First-principles data

## Pb3Mg2S3Se2 [R3m]
PBE results
enthalpy of formation: -0.82 eV atom⁻¹

## Ga3AlN2P2 [Cm]
PBEsol results
enthalpy of formation: -0.33 eV atom⁻¹

## Au2InSb [P2_1/m]
PET-OMat-S (machine-learned potential) results
enthalpy of formation: -0.13 eV atom⁻¹

## γ-silicon nitride
revPBE+D3(BJ) results
remark: doubtful: it includes the strain energy of another functional's geometry
enthalpy of formation: -1.15 eV atom⁻¹
expt.: formation enthalpy = -1.149 eV/atom (powder, oxide melt drop solution calorimetry)

## antimony sulfide iodide [Pnma], initial structure: Pnma
PBE+D3(BJ) results
enthalpy of formation: -0.54 eV atom⁻¹
expt.: SbSI (phase not stated): formation enthalpy = -25.4 kcal/mol (vapour pressure measurement)

## Ni4AlAs3 [P-3m1], 12% unlike-species pairs, P-3m1 ordering
SevenNet-0 (machine-learned potential) results
enthalpy of formation: -0.34 eV atom⁻¹

## Pb3Si3CGe5 [P3m1]
optB88-vdW results
enthalpy of formation: 0.42 eV atom⁻¹

## LaYTi2O6 [Fm-3m]
MACE-MPA-0 (machine-learned potential) results
enthalpy of formation: -3.23 eV atom⁻¹

## TaReTe4 [P-6m2]
LDA results
remark: doubtful: it includes the strain energy of another functional's geometry
enthalpy of formation: -0.08 eV atom⁻¹

## Hf3WO8 [P1]
LDA results
remark: doubtful: it includes the strain energy of another functional's geometry
enthalpy of formation: -3.43 eV atom⁻¹

## HfSiC2 [P3m1]
PBE results
enthalpy of formation: -0.06 eV atom⁻¹

## HfGeO4 [P-4m2]
PBE results
enthalpy of formation: -2.27 eV atom⁻¹

## Zr6CN5 [P-3m1]
PBEsol results
remark: doubtful: it includes the strain energy of another functional's geometry
enthalpy of formation: -1.80 eV atom⁻¹

## YMo6S8 [R-3]
LAK results
remark: doubtful: it includes the strain energy of another functional's geometry
enthalpy of formation: -1.02 eV atom⁻¹

## MgGd4Ga12 [Im-3m]
PBE+U results
enthalpy of formation: -0.49 eV atom⁻¹

## Zr6C5N [P-3m1]
r²SCAN results
enthalpy of formation: -1.25 eV atom⁻¹

## TaWMo2P4 [Amm2]
PET-OMat-S (machine-learned potential) results
enthalpy of formation: -0.66 eV atom⁻¹

## AlTaO4 [Pnc2]
LDA results
remark: doubtful: it includes the strain energy of another functional's geometry
enthalpy of formation: -3.32 eV atom⁻¹

## Ga4Te2SeS [Pm]
MACE-MPA-0+D3(BJ) (machine-learned potential) results
enthalpy of formation: -0.48 eV atom⁻¹

## Ta5V5N12 [P321]
PBE results
remark: doubtful: it includes the strain energy of another functional's geometry
enthalpy of formation: -1.04 eV atom⁻¹

## HfSnTe4 [P2/m]
rev-vdW-DF2 results
enthalpy of formation: -0.43 eV atom⁻¹

## Ti3Co3Ge2Si [P-62m]
LDA results
remark: doubtful: it includes the strain energy of another functional's geometry
enthalpy of formation: -0.69 eV atom⁻¹

## Mg3ZnSe4 [Pm-3m]
SevenNet-0 (machine-learned potential) results
enthalpy of formation: -1.01 eV atom⁻¹

## Ba2TiNbS6 [P-3m1]
SevenNet-0 (machine-learned potential) results
enthalpy of formation: -1.58 eV atom⁻¹